{"compound": "rhombohedral Ba₃NiO₄", "space_group": "R3̄c", "method": "HSE03", "calculated widest gap near the Fermi level [eV]": 3.236, "calculated gap between filled and empty levels [eV]": 3.236, "largest spin moment on one atom [μB]": 1.504}
{"compound": "cubic ZrFe₂Si", "space_group": "Fm3̄m", "method": "B1WC", "calculated widest gap near the Fermi level [eV]": 1.762, "calculated gap between filled and empty levels [eV]": 1.762}
{"compound": "monoclinic Li₂In₂STe₃", "space_group": "C2", "system": "substitutional germanium impurity at the indium site, site fraction 1/8", "method": "HSE06", "calculated widest gap near the Fermi level [eV]": 1.057, "calculated gap between filled and empty levels [eV]": 0.000}
{"compound": "orthorhombic Li₃PS₄", "space_group": "Pmn2₁", "system": "substitutional chlorine impurity at the sulfur site (site 1 of 3), site fraction 1/16", "method": "PBEsol+D3(BJ)", "remark": "doubtful", "calculated widest gap near the Fermi level [eV]": 1.065}
{"compound": "AcFI₂", "system": "2D sheet", "method": "HISS", "calculated widest gap near the Fermi level [eV]": 4.811, "calculated gap between filled and empty levels [eV]": 4.811}
{"compound": "trigonal Y₂CN₂O₂", "space_group": "P3̄m1", "method": "r²SCAN", "calculated widest gap near the Fermi level [eV]": 4.372, "calculated gap between filled and empty levels [eV]": 4.372}
{"compound": "trigonal Hf₄ZrS₉Se", "space_group": "P3m1", "system": "neutral hafnium vacancy (site 2 of 4), 60-atom supercell", "method": "rMS-RPBEl", "remark": "doubtful: the cell, or its vacuum, may be too small for this result", "calculated widest gap near the Fermi level [eV]": 0.885, "calculated gap between filled and empty levels [eV]": 0.885}
{"compound": "rhombohedral LaFeAl₂O₆", "space_group": "R3", "system": "substitutional fluorine impurity at the oxygen site (site 1 of 2), 4.17% F doping", "method": "HSE06", "remark": "not the ground state; doubtful", "calculated widest gap near the Fermi level [eV]": 1.802}
{"compound": "orthorhombic Ga₂Al₅P₇", "space_group": "Imm2", "method": "LDA+U", "calculated widest gap near the Fermi level [eV]": 1.381, "calculated gap between filled and empty levels [eV]": 1.381}
{"compound": "orthorhombic CaGe₂O₅", "system": "substitutional hydrogen impurity at the oxygen site (site 1 of 4), site fraction 1/20", "method": "vdW-DF", "calculated widest gap near the Fermi level [eV]": 2.672, "calculated gap between filled and empty levels [eV]": 0.162}
{"compound": "Zr3GeO8", "space_group": "I-42m", "system": "neutral Ge-on-Zr antisite (4-fold site), 24-atom cell", "method": "M06-SX", "calculated widest gap near the Fermi level [eV]": 6.233, "calculated gap between filled and empty levels [eV]": 6.233}
{"compound": "monoclinic InGaAl₄Sb₆", "space_group": "Pm", "method": "evGW0@r2SCAN", "calculated widest gap near the Fermi level [eV]": 1.437, "calculated gap between filled and empty levels [eV]": 1.437}
{"compound": "Sr₂CaI₆", "system": "neutral calcium vacancy in a sheet, 45-atom supercell", "method": "r²SCAN", "calculated widest gap near the Fermi level [eV]": 3.389, "calculated gap between filled and empty levels [eV]": 0.852}
{"compound": "tetragonal scheelite BiVO₄", "space_group": "I4₁/a", "system": "substitutional cobalt impurity at the bismuth site, site fraction 1/4", "method": "r2SCAN+rVV10", "calculated widest gap near the Fermi level [eV]": 0.697, "calculated gap between filled and empty levels [eV]": 0.697}
{"compound": "triclinic RuSi₄P₄", "space_group": "P1", "system": "substitutional aluminum impurity at the silicon site (site 2 of 4), site fraction 1/16", "method": "MS-PBEl", "calculated widest gap near the Fermi level [eV]": 1.562, "calculated gap between filled and empty levels [eV]": 0.000, "measured": "undoped RuSi4P4 (P1): band gap = 1.9 eV (powder, diffuse reflectance)"}
{"compound": "α-Ga₂O₃", "space_group": "R3̄c", "system": "substitutional tellurium impurity at the gallium site, site fraction 1/16", "method": "TASK", "calculated widest gap near the Fermi level [eV]": 2.434, "calculated gap between filled and empty levels [eV]": 0.000, "measured": "undoped Ga2O3 (α, corundum, R-3c): band gap = 5.1 eV"}
{"compound": "CsSnFBr2", "space_group": "P-1", "system": "neutral Cs vacancy, 30-atom cell", "method": "HISS", "calculated widest gap near the Fermi level [eV]": 2.118, "calculated gap between filled and empty levels [eV]": 1.409, "net spin moment of the cell [μB]": 1, "largest spin moment on one atom [μB]": 0.141}
{"compound": "rhombohedral CrGaB₂O₆", "space_group": "R3̄", "system": "neutral gallium vacancy, 40-atom supercell", "method": "GW (G0W0@r2SCAN)", "remark": "doubtful", "calculated widest gap near the Fermi level [eV]": 1.810}
{"compound": "Ga8Te3Se3S2", "space_group": "Cm", "method": "TASK", "calculated widest gap near the Fermi level [eV]": 1.502, "calculated gap between filled and empty levels [eV]": 1.502}
{"compound": "rhombohedral BaOsF₆", "space_group": "R3̄m", "system": "substitutional calcium impurity at the barium site, site fraction 1/4", "method": "HSE12", "remark": "doubtful", "calculated widest gap near the Fermi level [eV]": 2.818}
{"compound": "CdZnIn4O8", "space_group": "R3m", "system": "neutral In vacancy (6-fold site), 28-atom cell", "method": "DSH", "remark": "doubtful", "calculated widest gap near the Fermi level [eV]": 2.141}
{"compound": "trigonal GeBi₄Te₇", "space_group": "P3̄m1", "system": "substitutional scandium impurity at the bismuth site (site 2 of 2), site fraction 1/12", "method": "MS0", "calculated widest gap near the Fermi level [eV]": 0.768, "calculated gap between filled and empty levels [eV]": 0.768, "measured": "undoped GeBi4Te7 (P-3m1): band gap = 0.21 eV (electrical resistivity)"}
{"compound": "tetragonal Ba₂Lu₂O₅", "space_group": "P4/mmm", "system": "substitutional zirconium impurity at the lutetium site, site fraction 1/8", "method": "PBEsol", "calculated widest gap near the Fermi level [eV]": 1.640, "calculated gap between filled and empty levels [eV]": 0.000}
{"compound": "YInSe3", "space_group": "P3m1", "method": "r2SCAN+D3(BJ)", "calculated widest gap near the Fermi level [eV]": 1.038, "calculated gap between filled and empty levels [eV]": 1.038}
{"compound": "LiAg2BiCl6", "space_group": "R3", "system": "neutral Li-on-Ag antisite (site 1 of 2), 30-atom cell", "method": "DSH", "calculated widest gap near the Fermi level [eV]": 5.340, "calculated gap between filled and empty levels [eV]": 5.340}
{"compound": "tetragonal SrTiO3", "space_group": "I4/mcm", "system": "Y substituting for Sr, 1 in 8", "method": "HISS", "calculated widest gap near the Fermi level [eV]": 4.212, "calculated gap between filled and empty levels [eV]": 0.000, "measured": "undoped SrTiO3 (perovskite, I4/mcm): band gap = 3.26 eV (single crystal, 3 K, optical absorption)"}
{"compound": "triclinic In₂GaPAs₂", "space_group": "P1", "system": "neutral gallium antisite on the indium site (site 2 of 3), 36-atom supercell", "method": "TASK", "calculated widest gap near the Fermi level [eV]": 1.085, "calculated gap between filled and empty levels [eV]": 1.085}
{"compound": "Na2H4AlO4Cl", "space_group": "P4/nmm", "system": "neutral Cl vacancy, 48-atom cell", "method": "HSE06", "calculated widest gap near the Fermi level [eV]": 4.684, "calculated gap between filled and empty levels [eV]": 0.635, "net spin moment of the cell [μB]": 1, "largest spin moment on one atom [μB]": 0.029}
{"compound": "FrLiWO4", "space_group": "I-4", "method": "DD-r2SCANH", "calculated widest gap near the Fermi level [eV]": 8.029, "calculated gap between filled and empty levels [eV]": 8.029}
{"compound": "rhombohedral RbLaS₂", "space_group": "R3̄m", "method": "r²SCAN", "calculated widest gap near the Fermi level [eV]": 3.000, "calculated gap between filled and empty levels [eV]": 3.000, "measured": "RbLaS2 (R-3m): band gap = 3.84 eV (doped, band edge in photoluminescence excitation)"}
{"compound": "Mg2Al2Se3Te2", "space_group": "P-3m1", "system": "neutral Se vacancy (4-fold site), 36-atom cell", "method": "HSE06+D3(BJ)", "calculated widest gap near the Fermi level [eV]": 2.187, "calculated gap between filled and empty levels [eV]": 2.187}
{"compound": "tetragonal AgAlSiS₄", "space_group": "I4̄", "system": "substitutional zinc impurity at the aluminum site, site fraction 1/5", "method": "r²SCAN", "calculated widest gap near the Fermi level [eV]": 3.303, "calculated gap between filled and empty levels [eV]": 0.000}